Calculated properties

Formula; Symmetry; lab value; Theory; Result
UGeO4; I41/amd; UGeO4 (I41/a): volume = 12.09 Å³/atom (diffraction); r²SCAN; atomic volume 13.7 Å^3/atom
VFe3; P42/mnm; -; r²SCAN; net magnetization 1.42 Bohr magnetons per atom
SrGa4As4; P-3m1; -; GGA-PBE; heat of formation -0.49 eV/atom
Lu2O2(SeO3); P21/c; -; HSE; theoretical VBM–CBM gap 5.29 eV
MgPtO3; R-3; -; r²SCAN; atomic volume 10.7 Å^3/atom
InPaO4; C2/c; -; r2SCAN+rVV10; "mass density 8.89 g/cm³; atomization energy per atom 6.55 eV/atom"
Cs2Na2TiTe4; P42/mcm; -; HSE; theoretical direct band gap 2.17 eV
cobalt(II) metavanadate (CoV2O6); C2; -; r2SCAN+U; heat of formation -2.10 eV/atom